* monoclinic ordered In0.5Ga0.5N (C2): HSE06 theoretical VBM–CBM gap 1.2 eV; vs experimental value: In0.5Ga0.5N (alloy, wurtzite, P63mc): band gap = 1.75 eV (film, 295 K, optical absorption)